A neutral vacancy on the Al sublattice (site 5 of 6) in rhombohedral Al6BP7 (R3m, rhombohedral) (56-atom supercell) was studied in DFT-PBEsol (remark: doubtful), where its calculated largest spacing between adjacent energy levels near the Fermi level equals 0.414 eV.
Within DFT-PBEsol, a neutral C vacancy (next to 4 Hf and 2 Ti) in HfTi2C3 (I4/mmm) (30-atom cell) is found to have a density of electronic states g(E) within roughly 0.4 eV on either side of the Fermi level of 0.191 states/eV per atom.
Within hybrid DFT (HSE06), the (010) surface of NbVO5 (P21/m) (7.4 Å film) is found to have a VBM depth below vacuum of 7.98 eV.
orthorhombic CoPt3Cu2 (Pmm2, orthorhombic) was studied in DFT (r2SCAN), where its density of electronic states g(E) within roughly 0.4 eV on either side of the Fermi level equals 0.790 states/eV per atom, its spin polarization near EF equals -28.96 % and its largest local magnetic moment (spin contribution) equals 2.173 μB.
Within DFT (r2SCAN), trigonal Y3NiIn3Si2 (P31m, trigonal) is found to have a unit cell dimension a of 7.200 angstrom and a c of 4.225 angstrom.
orthorhombic SrAlGaS4 (I222, orthorhombic) was studied in SCAN, where its V/N equals 23.6 A^3/atom.
Within hybrid DFT (HSE06), the (001) face of orthorhombic Pb4CdS5 (Immm, orthorhombic) (film 10.3 angstroms in thickness) is found to have a calculated band-gap energy of 0.40 eV.
Si at the Ga position in rhombohedral YPt4GaAl2 (R-3m, rhombohedral) (1-in-4 replacement) was studied in r²SCAN+rVV10, where its density of electronic states g(E) within roughly 0.4 eV on either side of the Fermi level equals 0.227 states/eV per atom.
hexagonal Mg3PtAl3Ge2 (P-62m, hexagonal) was studied in PET-OMAD-S (machine-learned potential) (remark: without LO-TO splitting), where its maximum zone-center phonon frequency (no LO-TO splitting) equals 345 cm-1.
The (010) surface of SrBiO2Cl (P21/m) (8.4 Å film) was studied in TM (remark: doubtful: it includes the strain energy of another functional's geometry), where its specific surface energy equals 0.57 J/m².
Within DFT (LDA), the (101) surface of Ag4Sn (I4/m) (3.5 Å film) (remark: doubtful) is found to have a vacuum work function of 4.78 eV.
Within optB88-vdW, N at the C position in Hf2PbC MAX phase (1-in-8 replacement) (remark: doubtful: it includes the strain energy of another functional's geometry) is found to have an energy of substitution of -1.16 eV.
A neutral Pd vacancy (next to 4 Cr and 8 Pd) in MgCrPd6 (P4/mmm) (32-atom cell) was studied in hybrid DFT (HSE06), where its density of electronic states g(E) within roughly 0.4 eV on either side of the Fermi level equals 0.513 states/eV per atom, its spin polarization near EF equals -20.59 %, its net μ_spin per cell equals 2.288 μB and its largest local magnetic moment (spin contribution) equals 3.686 μB.
Bi at the Sb position (site 2 of 3) in monoclinic Al4B2As3Sb3 (Cm, monoclinic) (1-in-9 replacement) was studied in DFT (r2SCAN), where its energy of substitution equals 0.80 eV.
Within BEEF-vdW, Ge substituting for Si (4-fold site) in Sr2MgAu4Si3 (P-4m2) (1 in 12) is found to have a density of electronic states g(E) within roughly 0.4 eV on either side of the Fermi level of 0.391 states/eV per atom.
Within r²SCAN+rVV10, the (10-10) face of hexagonal CoSn8 (P-62m, hexagonal) (film 6.9 angstroms in thickness) (remark: doubtful) is found to have a density of electronic states g(E) within roughly 0.2 eV on either side of the Fermi level of 0.471 states/eV per atom.
tetragonal Hf2Ni2GaSb (I-42d, tetragonal) was studied in DFT (r2SCAN), where its me* equals 0.57 m_e.
Sn at the Ga position (site 2 of 3) in trigonal Sc3ZnGa2 (P-3m1, trigonal) (1-in-12 replacement) was studied in DFT (r2SCAN), where its unit cell dimension a equals 4.736 angstrom, its c equals 11.61 angstrom, its average nearest-neighbor distance at the 8-coordinate dopant site equals 2.967 angstrom and its volumetric strain based on volume per atom equals 1.254 %.
Within DFT (r2SCAN), tetragonal La3YSc4Pt8 (I4/mmm, tetragonal) is found to have a formation enthalpy of -1.22 eV atom⁻¹.
Within DFT-PBEsol, the neutral C interstitial in tetragonal Y5AgCu2 (I4/mcm, tetragonal) (32-atom cell, chemical potentials of the pure elements) is found to have a formation energy E_f of -0.03 eV.
wurtzite GaP (P63mc, hexagonal) was studied in DFT (r2SCAN), where its unit cell dimension a equals 3.842 angstrom and its c equals 6.336 angstrom. In the lab, GaP (P63mc) shows a = 3.839, c = 6.34 Å (nanostructure, powder X-ray diffraction).
Within r²SCAN+SOC, Br at the Cl position in cubic Fr2TaCl6 (Fm-3m, cubic) (1-in-24 replacement) is found to have an energy of substitution of 0.44 eV.
Within DFT (r2SCAN), Tl at the In position (site 2 of 2) in rhombohedral Gd3InO6 (R-3, rhombohedral) (1-in-4 replacement) is found to have a net μ_spin per cell of 84 μB and a largest local magnetic moment (spin contribution) of 6.912 μB.
The (11-20) face of trigonal TlCdSbCl6 (P312, trigonal) (film 3.4 angstroms in thickness) was studied in DFT (r2SCAN), where its average nearest-neighbor distance ⟨dNN⟩ equals 2.519 angstrom, its slab thickness d between the centres of the outermost atoms equals 3.243 angstrom and its shortest nearest-neighbor distance equals 2.433 angstrom.